zinc-blende CdS in F-43m by RPBE → calculated smallest direct gap 1.331 eV [experimental value: band gap 2.42 eV (sphalerite, 298 K)]
ZnSiN2 in R-3m, shear strain of +1.8% between the [0001] and [11-20] directions by DFT-LDA → energy relative to the unstrained cell 0.789 meV/atom, shear stress 1.675 GPa
SnGeO2 in P4/nmm, (001) biaxial strain, ε = +1.5% by HSE06@PBE → calculated smallest direct gap 2.608 eV
ZrWMo2N4 in P-3m1, +2.4% biaxial strain in the (0001) plane by optB86b-vdW → calculated band gap 0.00 eV
InGa2AlS6 in R3 by HSE06@PBE → calculated band gap 1.53 eV
Ga3NPAs in Cm by MACE-MPA-0 (machine-learned potential) → formation energy -0.22 eV/atom
W5MoN6 in P-6m2, (0001) biaxial strain, ε = +1% by DFT (PBE) → density of states within about 0.4 eV of the Fermi level 0.553 states/eV per atom, energy relative to the unstrained cell 3.976 meV/atom, mean in-plane stress, positive in tension 6.311 GPa
LaScAl2O6 in R32 by MACE-MPA-0+D3(BJ) (machine-learned potential) (remark: without LO-TO splitting) → highest zone-center phonon 761 cm-1
WMoO6 in P4mm, (001) biaxial strain, ε = -2% by DFT (PBEsol) → volume 13.7 Å³/atom
Ge3Si3N8 in C2, +2.4% strain along the [001] axis, no transverse cell relaxation by DFT (PBE) → calculated smallest direct gap 2.866 eV
Fe2Pt3Co3 in P4mm, +1.6% biaxial strain in the (001) plane by DFT (PBEsol) → lattice constant a 3.796 Å, lattice constant c 7.038 Å, density 14.31 g/cm³, mean distance to the nearest neighbour 2.511 Å, shortest distance from Pt to its first shell of neighbours 2.546 Å, longest distance from Pt to its first shell of neighbours 2.783 Å
HfSSe in C2/m, shear strain of +1.2% between the [010] and [100] directions by rev-vdW-DF2 (remark: doubtful) → electron effective mass 0.45 m_e
cubic Laves phase ZrZn2 by RPBE → density of states within about 0.2 eV of the Fermi level 1.324 states/eV per atom, shear modulus (Hill average) 61.45 GPa, Young's modulus (Hill average) 153.8 GPa, elastic constant C11 182.0 GPa, elastic constant C12 63.92 GPa, elastic constant C44 63.10 GPa
Mo2Co in Fm-3m, at 1.5 gigapascals by r²SCAN+rVV10 → density of states within about 0.2 eV of the Fermi level 1.174 states/eV per atom, mean Fermi velocity 3.545 10⁵ m/s
Au3Cd in Pm-3m, at 3 gigapascals by vdW-DF-C09 → lowest optical phonon at the zone centre (negative if imaginary) 84.12 cm⁻¹
Pd2CoNi in Fm-3m, at 6 gigapascals by DFT (PBEsol) → density of states within about 0.2 eV of the Fermi level 1.262 states/eV per atom, mean Fermi velocity 2.421 10⁵ m/s, spin polarisation near the Fermi level -71.00 %, largest spin moment on one atom 2.037 μB
Fe2Co3Ni3 in P4mm by DFT (PBE) → formation energy -0.05 eV/atom
In6P3As2Sb in P-4m2, shear strain of +1.5% between the [100] and [001] directions by GFN1-xTB (tight binding) → energy relative to the unstrained cell -1.805 meV/atom, shear stress -0.045 GPa
Ge4TeSe3 in R3m by PET-OMAD-S (machine-learned potential) → lowest optical phonon at the zone centre (negative if imaginary) 55.78 cm⁻¹
Sn2GeSiO8 in Pmmm, uniaxial strain ε = +0.8% along [100] by vdW-DF-C09 → electron effective mass 0.18 m_e
Ti4Co7Ge6 in Im-3m, +2% strain along the [111] axis, no transverse cell relaxation by PET-MAD-S 1.6 (machine-learned potential) → energy relative to the unstrained cell 4.875 meV/atom, uniaxial stress, positive in tension 5.899 GPa
YZn2 in Fd-3m by r2SCAN meta-GGA → density of states within about 0.2 eV of the Fermi level 0.582 states/eV per atom, shear modulus (Hill average) 44.40 GPa, Young's modulus (Hill average) 111.5 GPa, elastic constant C11 126.5 GPa, elastic constant C12 50.67 GPa, elastic constant C44 49.36 GPa
tetragonal ZrH2 by DFT (PBE) → density of states within about 0.2 eV of the Fermi level 0.215 states/eV per atom, mean Fermi velocity 4.182 10⁵ m/s, Drude plasma energy (mean over directions) 3.626 eV, Drude plasma energy (in the basal plane) 3.569 eV, Drude plasma energy (along c) 3.736 eV, resistivity times mean free path, ρλ (mean over directions) 19.52 10⁻¹⁶ Ω m²
GdB6 in Pm-3m by DFT-LDA → largest spin moment on one atom 6.694 μB [experimental value: ordered moment 6.9 μB (for Gd, by neutron diffraction)]